Calculated properties

| Crystal | Space group | Method | Volume [Å^3/atom] | expt. |
|---|---|---|---|---|
| VRh3 | R-3m | MACE-MPA-0 (machine-learned potential) | 14 | VRh3 (Pm-3m): volume = 13.55 Å³/atom (diffraction) |
| rhombohedral ordered Hg0.75Cd0.25Se | R3m | PET-OMat-S (machine-learned potential) | 31 | - |